Calculated properties

vdW-DF-cx run on CsInMoS4 (F-43m) (remark: doubtful: it includes the strain energy of another functional's geometry) finished: ΔEf = -0.52 eV/atom
DFT-PBE run on Zr3Ti4N7 (C2/m), -1.6% axial strain in the [001] direction finished: density of states N(E) averaged over approximately EF ± 0.4 eV = 0.393 states/eV per atom
PET-OMat-S (machine-learned potential) run on hexagonal cadmium telluride, biaxially strained by +1% in the (0001) plane finished: strain energy = 1.435 meV atom⁻¹, direction-averaged in-plane stress σip (positive for tension) = 0.627 GPa
revTPSS run on TiO2 (Pnma), +1% biaxial strain in the (010) plane finished: computed smallest direct gap = 3.272 eV; vs observed: unstrained TiO2 (anatase, I41/amd): smallest direct gap = 3.5 eV
CHGNet 0.3.0 (machine-learned potential) run on Lu4PdGe8 (Pmm2), under 5 GPa finished: V/N = 18.9 Å^3/atom
DFT (LDA) run on Sc2InAlO6 (R3), R3 order with 54% unlike pairs finished: ΔEf = -3.27 eV/atom
hybrid DFT (HSE06) run on trigonal cesium antimony bromide, +1% axial strain in the [1-100] direction finished: computed band gap Eg = 2.59 eV; vs observed: unstrained Cs3Sb2Br9 (layered vacancy-ordered perovskite, P-3m1): optical gap = 2.31 eV (powder, UV-vis reflectance)
DFT-PBEsol run on Pb2SnTiO6 (I4mm) finished: ΔEf = -1.94 eV/atom
vdW-DF-cx run on 1T-PtSe2 (P-3m1), -2% biaxial strain in the (0001) plane finished: V/N = 20.8 Å^3/atom; vs observed: unstrained PtSe2 (P-3m1): volume = 20.18 Å³/atom (diffraction)
DFT-PBEsol run on MoTaS2Te2, sheet finished: density of states N(E) averaged over approximately EF ± 0.2 eV = 0.569 states/eV per atom
PET-OMat-S (machine-learned potential) run on TiMoGe2Si2 (F222) finished: ΔEf = -0.38 eV/atom
r²SCAN+D4 run on Ga3AlP2As2 (Cm) finished: static dielectric constant = 11.6